BiTlF6 (space group R-3); HSEsol; computed smallest direct gap 4.414 eV; hole mass (harmonic mean over directions) 1.213 m_e
monoclinic tetraphosphorus nonasulfide (space group P21/c, no. 14), -1% strain applied along the [100] axis; rVV10; computed smallest direct gap 2.232 eV
NaYIn2Br6 (space group R3); DD-PBE0; computed smallest direct gap 4.766 eV
pyrite-type GeN2 (space group Pa-3, no. 205), (001) biaxial strain, ε = +1%; HSEsol; computed smallest direct gap 4.126 eV
orthorhombic stannous sulfide (space group Pnma, no. 62), (001) biaxial strain, ε = +0.8%; DFT (r2SCAN); computed smallest direct gap 1.525 eV; vs measured: unstrained SnS (orthorhombic puckered-layer (Pmcn), Pnma): smallest direct gap 1.28 eV (300 K, polarized reflection/transmission)
trigonal YGaN2 (space group P3m1, no. 156), same cell size and shape as InGaN2; DFT (r2SCAN); computed smallest direct gap 2.304 eV
tetragonal Sr4Zr3HfO12 (space group P4/mmm, no. 123), at 2 GPa; HSEsol; computed smallest direct gap 5.255 eV
tetragonal ScAgOSe (space group P4/nmm, no. 129); DFT (PBEsol); computed smallest direct gap 1.093 eV
rhombohedral Na3ScCl6 (space group R3, no. 146); hybrid DFT (HSE06); computed smallest direct gap 5.815 eV
monoclinic Al2Ga2SnO8 (space group C2/m, no. 12); vdW-DF2; computed smallest direct gap 3.031 eV
monoclinic C10H8N2S2 (space group P21/c, no. 14), at 2 GPa; HSE06+D3; computed smallest direct gap 3.776 eV; hole mass (harmonic mean over directions) 1.077 m_e
tetragonal Hf3ZrO8 (space group I-42m, no. 121), (001) biaxial strain, ε = -2%; LAK; computed smallest direct gap 5.342 eV
monoclinic As2SSe2 (space group C2/m, no. 12), at 0.5 GPa; MN12-SX; computed smallest direct gap 1.428 eV; hole mass (harmonic mean over directions) 0.474 m_e; median energy of the optical transitions 3.659 eV
monoclinic CH7N7O4 (space group Pc, no. 7); HSE06+D3(BJ) (remark: doubtful: the cell isn't fully relaxed); computed smallest direct gap 4.153 eV; hole mass (harmonic mean over directions) 5.166 m_e
rhombohedral C4Si (space group R3m, no. 160), -2.4% strain applied along the [0001] axis; GFN1-xTB (tight binding); computed smallest direct gap 3.908 eV
TiPdPb (space group F-43m); DFT (LDA); computed smallest direct gap 1.174 eV
C8H12P4 (space group P-1); HSE06+D3; computed smallest direct gap 3.271 eV
triclinic Ga2SnSi3O11 (space group P1, no. 1); mBJ; computed smallest direct gap 4.386 eV
cubic carbon diselenide (space group Pa-3, no. 205), at 2 GPa; HSEsol; computed smallest direct gap 2.872 eV; hole mass (harmonic mean over directions) 0.788 m_e
monoclinic Zn2SSe (space group Cm, no. 8); MS2; computed smallest direct gap 2.022 eV
NaHg2GaSe3S (space group Cm); DFT (r2SCAN); computed smallest direct gap 0.733 eV
monoclinic Ga2Te2ClBr (space group Cm, no. 8), same cell size and shape as Al2Te2ClBr; HSE06+D3; computed smallest direct gap 2.164 eV; hole mass (harmonic mean over directions) 0.416 m_e
triclinic Al4B2N2As3P (space group P1, no. 1); DFT (LDA) (remark: doubtful: the gap is so narrow that the bands may be crossed or inverted); computed smallest direct gap 0.222 eV
rhombohedral C4Cl3CoO4Si (space group R3, no. 146), -1.5% strain applied along the [11-20] axis; vdW-DF-cx; computed smallest direct gap 3.860 eV